DFT results

Calculations on W₃Se₄Te₂ (P3m1, no. 156) (at 3 GPa) with MS1 yield a theoretical band gap Eg of 0.7 eV.

Calculations on Nb₃Al₂Mo₄ (P3̄m1, no. 164) (-4.5% uniaxial strain along [1-100]) with r2SCAN meta-GGA yield an average Poisson strain of 1.634 %.

With MS2, we obtain for Ca3Nb2O8 (R-3m) a conduction-band effective mass of 0.46 mₑ.

With DFT (PBEsol), we obtain for LaCoGe (P4/nmm, no. 129) (-2.25% biaxial strain in the (001) plane, other dimensions held) a magnetization M of 0.1 μB per atom.

Calculations on WV₂MoSe₈ (Cm, no. 8) with r²SCAN+D3(BJ) yield a minimum distance from V to its nearest neighbors of 2.423 Å and a longest V bond length in the first coordination shell of 2.497 Å.

With r²SCAN+D3(BJ), we obtain for orthorhombic SiSe₂ (+1.5% biaxial strain in the (001) plane) a volume per atom of 29 Å³ per atom. As measured, unstrained SiSe2 (Ibam) has a volume of 28.25 Å³/atom (diffraction).

Calculations on NaCuIn₂Se₄ (I4̄2m, no. 121) with MACE-MPA-0 (machine-learned potential) yield a formation energy per atom of -0.6 eV per atom.

With DFT (PBEsol), we obtain for CoMn (P4/mmm, no. 123) a density of 9.232 g/cc, an average nearest-neighbour interatomic distance of 2.431 Å, a lattice parameter a of 2.431 Å, a c-axis lattice parameter of 3.467 Å and an average Co-site bond length (12 nearest neighbors) of 2.438 Å.

With SevenNet-l3i5 (machine-learned potential), we obtain for V₂MoGe₂ (P4/mbm, no. 127) (-1% biaxial strain in the (110) plane) (remark: doubtful: it relaxed to a cell whose proportions differ from the given one's by over 8%) a strain energy Es of 2.367 meV per atom and a ⟨σ∥⟩ (tension positive) of -2.560 GPa.

Calculations on MoP₂ (Pa3̄, no. 205) with WC (remark: doubtful: it includes the strain energy of another functional's geometry) yield an energy relative to the Cmc21 phase of 891.8 meV per atom.

With GAM, we obtain for Ti₄FeAl₂O (P3̄m1, no. 164) (remark: doubtful: it relaxed to a cell whose proportions differ from the given one's by over 8%) a density of states within about 0.2 eV of the Fermi energy of 0.962 states/eV per atom, a DOS spin polarization near EF of -13.32 % and a maximum spin magnetic moment on a single atom of 2.795 μB.

With DFT (PBEsol), we obtain for NiPSiO (Pmc2₁, no. 26) (on the lattice of MnPSiO) a density of states within about 0.2 eV of the Fermi energy of 0.532 states/eV per atom.

Calculations on Ta₄Mo₂C₃ (P3m1, no. 156) with DFT-LDA yield a volume per atom of 13 Å³ per atom.

With DFT (PBEsol), we obtain for Si6Sn5 (C2/c) a formation energy per atom of 0.3 eV per atom.

With PET-OMat-S (machine-learned potential), we obtain for VSnGe (P3112) an elastic stiffness coefficient c44 of 72.94 GPa, a Voigt-Reuss-Hill Poisson ratio ν_VRH of 0.273, a longitudinal acoustic velocity (polycrystalline average) of 5.163 km/s, an isotropic aggregate VS of 2.884 km/s and an elastic Debye temperature θD of 369.8 K.

With BEEF-vdW, we obtain for Zr₂IrCo (R3̄m, no. 166) (+0.75% shear strain between [110] and [001]) a density of states within about 0.4 eV of the Fermi energy of 0.717 states/eV per atom and a maximum spin magnetic moment on a single atom of 1.210 μB.